Computed values

Task: estimate the HSE06 result for famatinite-type Cu$_3$AsSe$_4$ (+1.5% [110]/[001] shear strain).
Answer: strain energy per atom 0.590 meV per atom and shear stress 0.586 GPa

Task: estimate the AM05 result for PbFeRuZr (F$\bar{4}$3m, #216).
Answer: average DOS within approximately ±0.2 eV of the Fermi level 0.260 states/eV per atom and average Fermi velocity 2.213 10⁵ m/s

Q: What does PET-OMat-S (machine-learned potential) give for ZnNb$_2$C (P6$_3$/mmc, #194) (remark: without LO-TO splitting)?
A: The maximum zone-center phonon frequency (no LO-TO splitting) is 640 1/cm.

Task: estimate the r2SCAN result for AlNiRh$_2$ (P4/mmm, #123).
Answer: unit-cell parameter a 4.095 Å, lattice parameter c 3.022 Å, density ρ 9.549 g/cm3 and mean nearest-neighbour distance 2.545 Å

Q: What does r2SCAN give for Zr$_2$Cu$_4$Se$_5$S (Cm, #8)?
A: The ΔE$_f$ is -0.91 eV/atom.

Task: estimate the CAM-B3LYP result for KLaS$_2$ (potassium lanthanum sulfide) (R$\bar{3}$m, #166).
Answer: calculated E$_{gap}$ 6.38 eV
Measurements on KLaS2 (R-3m) find an optical gap of 3.82 eV (at room temperature, from the photoluminescence excitation spectrum, on a lightly Eu-doped single crystal).

Task: estimate the PET-OMAD-S (machine-learned potential) result for MoLuO$_4$Br (P$\bar{1}$, #2) (-1.6% strain applied along the [001] axis).
Answer: volume per atom 17.3 Å3/atom

Task: estimate the r2SCAN result for rock-salt CaTe (Fm-3m).
Answer: unit-cell parameter a 6.390 Å, density ρ 4.269 g/cm3, mean nearest-neighbour distance 3.195 Å and avg. distance from Ca to its 6 NNs 3.195 Å
Experiment gives it a = 6.345 Å (rocksalt) and a density of 4.33 g/cm³ (B1).

Task: estimate the r2SCAN+D3(BJ)-ATM result for SnHfSr$_2$O$_6$ (C2/m, #12).
Answer: CBM effective mass 0.40 m_e

Q: What does HSE06 give for CuNiZrSi$_2$ (I$\bar{4}$m2, #119) (+1.2% strain applied along the [100] axis)?
A: The calculated E$_{gap}$ is 0.00 eV.

Task: estimate the MACE-MPA-0 (machine-learned potential) result for ZnInGaTe2S2 (P1).
Answer: transverse acoustic velocity v$_T$ in polycrystalline form 1.984 km s⁻¹ and θ$_D$ from elastic constants 215.5 K

Task: estimate the r2SCAN result for AuLiH$_2$ (R$\bar{3}$m, #166) (-1% strain applied along the [11$\bar{2}$0] axis) (remark: without LO-TO splitting).
Answer: maximum zone-center phonon frequency (no LO-TO splitting) 2053 1/cm

Q: What does PET-MAD-S 1.6+D3(BJ) (machine-learned potential) give for GaSnCsF$_6$ (P1, #1) (-2.4% strain applied along the [001] axis)?
A: The volume per atom is 17.4 Å3/atom.

Task: estimate the SevenNet-0 (machine-learned potential) result for InAgAuPt (P4$_2$/mmc, #131).
Answer: volume per atom 17.9 Å3/atom

Task: estimate the r2SCAN result for Bi$_2$CaSrF$_{10}$ (C2, #5).
Answer: density ρ 6.268 g/cm3, mean nearest-neighbour distance 2.359 Å, unit-cell parameter a 4.312 Å, cell length b 15.81 Å, lattice parameter c 5.725 Å and conventional unit-cell parameter β 92.78 deg

Q: What does MACE-MPA-0+D3(BJ) (machine-learned potential) give for TaNaCs$_2$Se$_4$ (I$\bar{4}$2m, #121)?
A: The elastic modulus C$_{44}$ is 6.93 GPa and the Poisson's ratio ν$_H$ in the Hill approximation is 0.311.